Computed values

Compound, Symmetry, Case, experiment, Functional, Remark, Result
Ru3Cu3Al2, R-3m, -, -, SevenNet-l3i5 (machine-learned potential), -, shear modulus (VRH average) 27.77 GPa; E_Hill 78.84 GPa; elastic stiffness coefficient c11 257.4 GPa; elastic stiffness coefficient c12 140.7 GPa; elastic stiffness coefficient c13 102.1 GPa; elastic stiffness coefficient c33 266.5 GPa
ordered W₀.₃₇₅Mo₀.₆₂₅N, "P-6m2, hexagonal", -2.25% biaxial strain in the (0001) plane, -, LDA, -, DOS near E_F (about ±0.4 eV) 0.397 states/eV per atom
TiTaW2, Pmmm, -, -, EAM (force field), -, frequency of the lowest Γ-point optical mode (negative values denote imaginary frequencies) 96.69 cm-1
GaN (gallium mononitride), "P6₃/mmc, hexagonal", -, -, rev-vdW-DF2, doubtful, c 7.049 angstrom
TmCd, Pm-3m, -, -, r²SCAN, -, net spin moment 0.77 μB per atom
LiAgIn₂Se₄, "I-4, tetragonal", -, -, r²SCAN+D3(BJ), -, hole conductivity effective mass (directional harmonic mean) 0.414 m₀
ZrSn₂SSe₅, "P3m1, trigonal", -, -, r²SCAN+rVV10, doubtful: it includes the strain energy of another functional's geometry, E_f -0.86 eV/atom
antiperovskite Cu₃PdN, -, -, -, PBE, -, frequency of the lowest Γ-point optical mode (negative values denote imaginary frequencies) 130.6 cm-1
beta-tridymite silicon(IV) oxide, -, +0.8% uniaxial strain along [0001], unstrained SiO2 (P42/mnm): highest zone-centre phonon 966.2 cm⁻¹ (Raman), PET-OMAD-S (machine-learned potential), without LO-TO splitting, maximum zone-center phonon frequency (no LO-TO splitting) 1221 cm-1
Janus SnSSe, P3m1, P3m1 order with 50% unlike pairs, -, PET-OMat-S+D3(BJ) (machine-learned potential), -, energy difference ΔE with respect to the P3m1 arrangement having 20% dissimilar-atom pairs 3.104 meV per atom
Cu₂Se (dicopper selenide), "Pn-3m, cubic", at 3 GPa, "Cu2Se (fluorite, Fm-3m) at ambient pressure: band gap 1.2 eV (300 K, direct, uncertain)", HSE06, -, theoretical E_g^dir 2.834 eV
In₂GaAs₃, "P3m1, trigonal", +1.5% biaxial strain in the (0001) plane, -, PET-OMat-S+D3(BJ) (machine-learned potential), without LO-TO splitting, maximum zone-center phonon frequency (no LO-TO splitting) 241 cm-1